DFT results

crystal & space group & case & method & remark & result & expt. \\
\hline
CoGe4La2Pt3 & C222 & Rh incorporated on the Pt sublattice (Rh_Pt) (4-fold site), 1/9 substitution & HSE & doubtful: it includes the strain energy of another functional's geometry & substitution energy 0.39 eV & - \\
B2AsP & P-4m2 & - & MACE-MPA-0 (machine-learned potential) & - & energy of mixing from BP and BAs in the F-43m structure 6.345 meV/atom & - \\
BaCuO2 & P3121 & (10-10) surface, slab thickness = 16.3 Å & GGA-PBEsol & - & work function 3.88 eV & - \\
Sr3CaPt2Cu2Al8 & Cm & - & HSE & - & density of states within about 0.4 eV of the Fermi level 0.355 states/eV per atom; energy of mixing from Sr2PtCuAl4 and Ca2PtCuAl4 in the Amm2 structure 5.482 meV/atom & - \\
Si2Ti & P3212 & Ag incorporated on the Si sublattice (Ag_Si), 1/18 substitution & GGA-PBEsol & - & density of states within about 0.4 eV of the Fermi level 0.522 states/eV per atom & - \\
AlCaCu & I4/mmm & (100) surface, slab thickness = 8.6 Å & HSE & - & work function 3.29 eV & - \\
ScGa2CrO6 & R3 & - & r²SCAN & - & elastic constant C44 89.57 GPa; largest spin moment on one atom 2.579 μB; Poisson's ratio (Hill average) 0.309; longitudinal speed of sound in a polycrystal 7.878 km/s; transverse speed of sound in a polycrystal 4.140 km/s; elastic Debye temperature 635.7 K & - \\
YZrCu4Si4 & P4/mmm & - & vdW-DF-cx & - & density of states within about 0.4 eV of the Fermi level 0.220 states/eV per atom & - \\
BiCoCuIn & Pmn21 & - & PET-OMat-S (machine-learned potential) & - & volume 18.3 Å³/atom & - \\
MnTeMoO6 & - & neutral Mo vacancy in a sheet, 36-atom cell & r2SCAN+rVV10 & - & net spin moment of the cell 20 μB; largest spin moment on one atom 4.240 μB & - \\
LaAgInGa & F-43m & (110) surface, 5.0 Å film & GGA-PBEsol & - & ionization energy 3.43 eV & - \\
GeLi2RaSe4 & I-42m & - & r²SCAN & - & hole mass (harmonic mean over directions) 0.853 m_e & - \\
AlAs4Ga6Sb3 & Cm & neutral Ga vacancy (V_Ga) (site 6 of 6), 42-atom cell, chemical potentials of the pure elements & GGA-PBEsol & - & formation energy 2.44 eV & - \\
BaZn2Al & R3m & (11-20) surface, 4.3 Å film & r²SCAN & doubtful & density of states within about 0.2 eV of the Fermi level 0.753 states/eV per atom & - \\
HfTiCu & P4/nmm & - & r2SCAN+D3(BJ)-ATM & - & volume 16.6 Å³/atom & - \\
CrFe2Al & F-43m & - & optPBE-vdW & doubtful & density of states within about 0.4 eV of the Fermi level 0.953 states/eV per atom; spin polarisation near the Fermi level -15.44 %; largest spin moment on one atom 2.281 μB & - \\
AlCuPt2 & P4/mmm & Sc incorporated on the Pt sublattice (Sc_Pt), 1/16 substitution & GAM & - & density of states within about 0.4 eV of the Fermi level 0.328 states/eV per atom & - \\
V8Cr & I4/mmm & (100) surface, 4.4 Å film & GGA-PBEsol & - & work function 3.84 eV & - \\
Hf3S2Se6Ti & P3m1 & Sb incorporated on the Se sublattice (Sb_Se) (site 4 of 6), 1/18 substitution & SevenNet-l3i5+D3(BJ) (machine-learned potential) & - & substitution energy 2.17 eV & - \\
L21 AlCu2Mn & - & - & GGA-PBEsol & - & net magnetic moment 0.85 μB/atom & saturation moment per atom = 0.95 μB (moment per Mn) \\
Ga7AlAsSb7 & R3m & - & r2SCANh & - & computed gap between filled and empty levels 0.167 eV & - \\
NaCl-type AsIn & - & Mn incorporated on the In sublattice (Mn_In), 1/16 substitution & GGA-PBEsol & doubtful & net spin moment of the cell 2.443 μB & - \\
S6SnTiZr & R3 & - & rVV10 & doubtful: the gap is so narrow that the bands may be inverted & mean electron effective mass 0.82 m_e & - \\
Co4Fe5 & I4/mmm & - & PET-OMat-S (machine-learned potential) & - & volume 11.4 Å³/atom & - \\
Ba4ClFN4 & C2 & - & r²SCAN & - & density of states within about 0.4 eV of the Fermi level 0.376 states/eV per atom; energy of mixing from Ba2N2F and Ba2N2Cl in the C2/c structure 23.30 meV/atom & - \\
B3Ru7 & P63mc & Pt incorporated on the Ru sublattice (Pt_Ru) (site 1 of 3), 1/28 substitution & r2SCAN+SOC & - & density of states within about 0.4 eV of the Fermi level 0.822 states/eV per atom & - \\
MgRuGa & I4mm & - & GGA-PBEsol & without LO-TO splitting & highest zone-center phonon frequency 315 cm-1 & - \\
NiSi2Sr & R3m & (11-20) surface, slab thickness = 7.8 Å & GGA-PBEsol & - & density of states within about 0.2 eV of the Fermi level 0.530 states/eV per atom & - \\
2H-AgNiO2 & P63/mmc & neutral O vacancy, 32-atom cell & r2SCAN+rVV10 & doubtful: the cells may differ in a second way, such as a distortion that only some of them made, so their differences needn't come from the stated change & density of states within about 0.4 eV of the Fermi level 0.263 states/eV per atom; spin polarisation near the Fermi level 80.42 %; largest spin moment on one atom 1.524 μB & - \\
CdMg2Se2Te & Cmc21 & (100) surface, slab thickness = 13.0 Å & HSE & - & ionization energy 6.42 eV & - \\
Co8FeNi2Ru5 & I-42m & - & GGA-PBEsol & - & net magnetic moment 0.54 μB/atom & - \\
BiNPr2 & P4/nmm & - & HSEsol & - & net magnetic moment 0.98 μB/atom & - \\